* CdZnTeSe in R3m, no. 160: PBEsol cell length a 4.300 Å, c-axis lattice parameter 21.03 Å, density 5.688 g/cm^3, mean nearest-neighbour (NN) spacing 2.537 Å, shortest Te–neighbor distance in the first coordination shell 2.630 Å, d_max from Te to its first coordination shell 2.803 Å
* HfO2 in P4_2/nmc, no. 137, at 9 GPa: LDA volume 10.1 A^3/atom; vs experimental value: HfO2 (P21/c) at ambient pressure: volume 11.53 Å³/atom (diffraction)
* SnS, 2D slab, on the lattice of SnSe: PBEsol E_vac − E_VBM 4.91 eV
* In2BAl2N5 in R3m, no. 160: PBE density 5.128 g/cm^3, mean nearest-neighbour (NN) spacing 1.845 Å, cell length a 3.203 Å, c-axis lattice parameter 39.84 Å, mean B-site bond distance (CN = 4) 1.816 Å
* ordered PtGe0.5Si0.5 in Pmc2_1, no. 26: PET-OMat-S (machine-learned potential) wavenumber of the lowest-lying optical phonon at the Brillouin zone centre (negative if imaginary) -33.32 1/cm
* GeSn2C2 in Imm2, no. 44: rev-vdW-DF2 volume 17.6 A^3/atom
* NbTi3Si2Ge2 in Pmmm, no. 47, +0.75% uniaxial strain along [001]: PBE cell length a 3.626 Å, lattice constant b 4.588 Å, c-axis lattice parameter 7.590 Å, density 5.760 g/cm^3, mean nearest-neighbour (NN) spacing 2.617 Å, shortest Ge–neighbor distance in the first coordination shell 2.619 Å
* BaSrTi2O6 in Pmm2, no. 25, +0.8% uniaxial strain along [001]: SCAN conduction-band effective mass 0.71 m0
* Na3MnP2 in Ibam, no. 72: PBE volume 21.7 A^3/atom
* Y2MoN2O2 in P-6m2, no. 187: PBEsol ΔHf -1.90 eV/atom
* ZrSiO4 in C2/m, no. 12: HSE06 theoretical minimum direct band gap 6.085 eV
* MoReTe4 in P-6m2: rev-vdW-DF2 cell length a 3.621 Å, c-axis lattice parameter 13.85 Å, density 8.370 g/cm^3, mean nearest-neighbour (NN) spacing 2.719 Å
* WSeTe, 2D slab: PBE mean 2D Young's modulus 99.82 N/m
* Rb2LiMoF6 in Fm-3m, on the lattice of Cs2LiMoF6: r²SCAN maximum atom-resolved spin moment 2.507 μ_B
* NbSSe, 2D slab, +1% biaxial strain in its plane: PBEsol mean nearest-neighbour (NN) spacing 2.506 Å, thickness between the outermost atoms 3.199 Å, shortest Nb–neighbor distance in the first coordination shell 2.458 Å, d_max from Nb to its first coordination shell 2.603 Å
* Fe2PtPd in Pmmm, no. 47: PBEsol average DOS within approximately ±0.2 eV of the Fermi level 0.646 states/eV per atom, average Fermi velocity 4.463 10⁵ m/s, spin polarization near EF -46.56 %, maximum atom-resolved spin moment 2.941 μ_B
* AuCuO4 in Amm2, no. 38: vdW-DF-C09 average DOS within approximately ±0.2 eV of the Fermi level 0.592 states/eV per atom
* In6P5As in Cm, no. 8: PBE volume 27.3 A^3/atom
* Fe2CoPd2Ni3 in Pmm2, no. 25: PET-OMat-S (machine-learned potential) (remark: without LO-TO splitting) highest-frequency Γ mode without LO–TO splitting 257 1/cm
* Ba2RuTaO6 in Fm-3m, no. 225: MACE-MPA-0 (machine-learned potential) G_VRH 69.13 GPa, Young's modulus (Voigt–Reuss–Hill average) 181.6 GPa, stiffness matrix element C11 254.5 GPa, stiffness matrix element C12 116.5 GPa, stiffness matrix element C44 69.19 GPa, VRH Poisson's ratio 0.314
* Rb4AgFeF8 in C2/m, no. 12, +2% uniaxial strain along [010], other dimensions held: PBEsol (remark: not the ground state; doubtful: the k-mesh, or the interpolation on it, may be too coarse) net spin moment 0.32 μB/atom
* AlB2N3 in Cmcm: LDA volume 9.0 A^3/atom
* Re3Fe3Ni2 in Amm2, no. 38: MACE-MPA-0 (machine-learned potential) ΔHf 0.04 eV/atom
* LaScO3 in C2/m, no. 12, -0.5% biaxial strain in the (100) plane: PBEsol volume 15.9 A^3/atom; vs experimental value: unstrained LaScO3 (Pnma): volume 13.31 Å³/atom (diffraction)
* Ga4P2AsSb in P-42m: SevenNet-0 (machine-learned potential) ΔHf -0.31 eV/atom
* ZrMnAu in C2/m, no. 12: PBEsol net spin moment 0.96 μB/atom
* WTe2, 2D slab: r²SCAN electron affinity χ 3.75 eV
* Fe2Co3Ni3 in R-3m: EAM (force field) volume 11.3 A^3/atom
* rock-salt InN in Fm-3m: PBEsol bulk modulus B0 182 GPa; vs experimental value: bulk modulus 170 GPa
* ordered GaTe0.5Se0.5 in P-3m1, no. 164, +3.6% biaxial strain in the (0001) plane: PET-OMAD-S+D3(BJ) (machine-learned potential) E(ε) − E(0) 19.19 meV atom⁻¹, half-trace of the in-plane stress tensor (compression negative) 3.120 GPa
* CrCS in Pmn2_1, no. 31: SCAN volume 11.2 A^3/atom
* CaBaSn2O6 in P4/mmm, no. 123: SevenNet-l3i5+D3(BJ) (machine-learned potential) ΔHf -2.25 eV/atom